Calculated properties

| crystal | space group | system | functional | remark | result | experimental value |
|---|---|---|---|---|---|---|
| silica | P6_322, hexagonal | at 6 GPa | HSE06@PBE | - | calculated energy band gap 7.45 eV | SiO2 (phase not stated) at ambient pressure: band gap = 9.0 eV (indirect) |
| Hf2Ti3N5 | I4/mmm, tetragonal | +1.2% uniaxial strain along [001] | PET-OMat-S (machine-learned potential) | - | E(ε) − E(0) 2.103 meV per atom; uniaxial tensile stress (negative in compression) 5.082 GPa | - |
| PdNi | R-3m, rhombohedral | -1% uniaxial strain along [11-20] | WC | - | calculated energy band gap 0.00 eV | - |
| A-type yttrium oxide | P-3m1, trigonal | - | MS2 | - | calculated minimum direct band gap 4.797 eV | Y2O3 (Ia-3): band gap = 5.6 eV (approximate value) |
| ScGe2SbS5 | - | nanosheet, +1.5% biaxial strain in its plane | hybrid DFT (HSE06) | - | calculated energy band gap 1.18 eV | - |
| antifluorite magnesium germanide | Fm-3m, cubic | at 0.5 GPa | DFT (r2SCAN) | - | V/N 21.2 Å^3/atom | - |
| PtCu | P4mm, tetragonal | - | DFT (PBEsol) | - | density of states within about 0.2 eV of the Fermi energy 0.750 states/eV per atom | - |
| ZnCd2WN4 | Pc, monoclinic | +0.75% biaxial strain in the (001) plane | DFT (PBEsol) | - | hole effective mass mh* harmonically averaged over directions 1.244 m0; E(ε) − E(0) 0.872 meV per atom; mean in-plane stress σ∥ (positive = tensile) 1.412 GPa | - |
| YSc3O6 | R3 | - | DFT (PBEsol) | - | V/N 12.5 Å^3/atom | - |
| Na2MnCoAs2 | P-4m2, tetragonal | - | PET-OMat-S (machine-learned potential) | without LO-TO splitting | highest Γ-point phonon frequency 263 cm^-1 | - |
| Pr2CuO4 | I4/mmm | - | DFT (LDA) | - | density of states within about 0.2 eV of the Fermi energy 2.412 states/eV per atom; spin polarisation near the Fermi level 97.27 %; maximum local spin moment 1.676 μ_B | ordered moment = 0.4 μB (for Cu, neutron diffraction) |
| gold(I) sulfate | - | nanosheet | r2SCAN+SOC | - | electron affinity 3.87 eV | - |
| CuZnS2 | Pmc21 | - | PBE+D3 | - | calculated energy band gap 0.00 eV | - |
| TiNbSi2 | Cmmm, orthorhombic | +1.2% biaxial strain in the (001) plane | DFT (PBEsol) | - | V/N 15.1 Å^3/atom | - |
| Pd4GeSi3 | R3, rhombohedral | - | DFT (PBE) | - | V/N 15.0 Å^3/atom | - |
| WMoN2 | P-3m1 | at 16 GPa | AM05 | - | density of states within about 0.2 eV of the Fermi energy 0.407 states/eV per atom; mean Fermi velocity ⟨vF⟩ 7.890 10⁵ m/s | - |
| ScAlN2 | R-3m | - | PET-MAD-S 1.6 (machine-learned potential) | without LO-TO splitting | highest Γ-point phonon frequency 771 cm^-1 | - |
| Ga8P5As3 | Pm, monoclinic | - | DFT (PBE) | - | calculated minimum direct band gap 0.926 eV | - |
| Hf2ZrSSe5 | P3m1, trigonal | +0.8% biaxial strain in the (0001) plane | PBE+D3(BJ) | - | V/N 24.2 Å^3/atom | - |
| Mg2GeSnO6 | Cc | - | hybrid DFT (HSE06) | - | calculated energy band gap 3.84 eV | - |
| K5NaSe3 | P-62m, hexagonal | - | PET-OMAD-S (machine-learned potential) | - | ΔEf -0.92 eV atom⁻¹ | - |
| NaAgNb2O6 | R3, rhombohedral | - | GW (G0W0@PBE) | - | calculated minimum direct band gap 3.576 eV | - |
| CdI2-type tin diselenide | - | -0.75% uniaxial strain along [0001] | PBE+D3(BJ) | - | unit-cell edge length a 3.846 Å; lattice parameter c 5.962 Å; theoretical density 6.015 g cm⁻³; mean nearest-neighbour distance 2.732 Å; smallest first-neighbour distance of selenium 2.732 Å; largest Se–ligand distance in the first coordination shell 2.732 Å | unstrained SnSe2 (P-3m1): a = 3.811, c = 6.136 Å (diffraction); unstrained SnSe2 (trigonal, P-3m1): density = 6.01 g/cm³ |
| zinc-blende InAs | F-43m | -3% biaxial strain in the (001) plane | hybrid DFT (HSE06) | - | calculated minimum direct band gap 0.463 eV | unstrained InAs (F-43m): band gap = 0.35 eV (bulk) |